Computed values

compound, symmetry, case, measured, method, result
Ta, Im-3m, -, "shear modulus 69 GPa (bcc (A2)), Young's modulus 189 GPa (bcc), C11 266.04 GPa (bcc, single crystal, 298 K, adiabatic), C12 160.98 GPa (bcc, single crystal, 298 K, adiabatic)", PBEsol, density of states within about 0.2 eV of the Fermi energy 1.305 states/eV per atom; average Fermi velocity 6.128 10⁵ m/s; polycrystalline shear modulus in the Voigt-Reuss-Hill approximation 70.37 GPa; Young's modulus E in the Hill approximation 189.8 GPa; elastic tensor component C11 291.1 GPa; elastic tensor component C12 168.5 GPa
SnPtS2Te2, P2/m, (001) plane strained biaxially by -0.75%, -, PBEsol, density of states within about 0.2 eV of the Fermi energy 0.254 states/eV per atom; E_strain 0.797 meV/atom; avg. in-plane stress (+ = tension) -0.565 GPa
Hf3MoC4, Pm-3m, -, -, PBEsol, density of states within about 0.2 eV of the Fermi energy 0.345 states/eV per atom; polycrystalline shear modulus in the Voigt-Reuss-Hill approximation 196.6 GPa; Young's modulus E in the Hill approximation 477.2 GPa; elastic tensor component C11 590.4 GPa; elastic tensor component C12 121.3 GPa; elastic tensor component C44 174.7 GPa
Sc2TlP3, P-6m2, -, -, MS2, density of states within about 0.2 eV of the Fermi energy 0.274 states/eV per atom
TiHfCN, R3m, -, -, PBE, density of states within about 0.2 eV of the Fermi energy 0.308 states/eV per atom; average Fermi velocity 6.408 10⁵ m/s
L10 FePt, P4/mmm, "+1% biaxial strain in the (001) plane, other dimensions held", "FePt (P4/mmm): ordered moment 2.8 μB (for Fe, by neutron diffraction, on a bulk sample)", PW91, density of states within about 0.2 eV of the Fermi energy 0.630 states/eV per atom; average Fermi velocity 5.241 10⁵ m/s; spin polarization near the Fermi level -33.91 %; largest atomic spin magnetic moment 2.889 μB
Ge2Ga2Te5, P-3m1, -, -, r²SCAN, density of states within about 0.2 eV of the Fermi energy 0.370 states/eV per atom
zincblende NbN, -, -, -, PW91, density of states within about 0.2 eV of the Fermi energy 0.722 states/eV per atom; average Fermi velocity 3.624 10⁵ m/s; total energy with respect to the NaCl-type structure 208.4 meV/atom
SnPtSe4, P-3m1, -, -, PBE, density of states within about 0.2 eV of the Fermi energy 0.165 states/eV per atom
RuWO5, Amm2, -, -, vdW-DF-cx, density of states within about 0.2 eV of the Fermi energy 0.262 states/eV per atom
Au3CuSn4, P2/m, under uniaxial strain of -1.5% in the [001] direction, -, PBEsol, density of states within about 0.2 eV of the Fermi energy 0.332 states/eV per atom; E_strain 0.640 meV/atom; uniaxial stress σ (positive in tension) -0.669 GPa
PdCo2, Immm, -, -, PBEsol, density of states within about 0.2 eV of the Fermi energy 1.105 states/eV per atom; average Fermi velocity 2.881 10⁵ m/s; spin polarization near the Fermi level -76.08 %; largest atomic spin magnetic moment 1.744 μB
CsCl-type MgAg, -, under 8 GPa, -, PBEsol, density of states within about 0.2 eV of the Fermi energy 0.263 states/eV per atom; average Fermi velocity 12.92 10⁵ m/s; unscreened plasma energy averaged over polarisation directions 8.748 eV; ρ_0λ averaged over transport directions 8.785 10⁻¹⁶ Ω m²
MoReS4, -, "two-dimensional structure, both in-plane lattice constants changed by +1.6%", -, WC, density of states within about 0.2 eV of the Fermi energy 0.586 states/eV per atom
HfNbO4, P-4m2, under uniaxial strain of +1.5% in the [100] direction, -, PBE, density of states within about 0.2 eV of the Fermi energy 0.659 states/eV per atom
B11 TiAg, P4/nmm, (001) plane strained biaxially by +0.75%, -, PW91, density of states within about 0.2 eV of the Fermi energy 0.451 states/eV per atom; E_strain 0.883 meV/atom; avg. in-plane stress (+ = tension) 0.871 GPa